Simulation summary

[B3LYP] B3 AlSb: unit-cell parameter a = 6.243 Å [expt.: a = 6.136 Å (sphalerite, 298 K)]
[BLYP] SeO2 (P42/mbc): calculated smallest direct band-gap energy Eg,dir = 3.48 eV
[r²SCANh] NbI5 (P-1): unit-cell parameter a = 7.267 Å, length of lattice vector b = 7.849 Å, lattice constant c = 10.591 Å, angle between the b and c axes = 109.29 deg, β angle = 91.14 deg, angle between the a and b axes = 116.01 deg [expt.: a = 7.591, b = 10.322, c = 6.977 Å (X-ray diffraction, on the paper's own axes)]
[vdW-DF3-opt2] double perovskite Cs2NaFeCl6 (Fm-3m): volume per atom = 27.0 A^3/atom [expt.: volume 27.64 Å³/atom (300 K, diffraction)]
[vdW-DF-cx] Os (P63/mmc): volume per atom = 14.0 A^3/atom [expt.: volume 13.98 Å³/atom (diffraction)]
[GGA-PBE] Gd1 Si1 (Pnma): site-resolved spin magnetic moment of Gd = 7.04 Bohr magnetons
[HSE06+D3] Na2 O7 W2 (Cmce) (remark: D3 may have made this false): E_f = -2.13 eV/atom [expt.: formation enthalpy -2.266 eV/atom (298 K)]
[r²SCAN] RbAuCl4 (C2/c): volume per atom = 29.8 A^3/atom [expt.: volume 29.33 Å³/atom (diffraction)]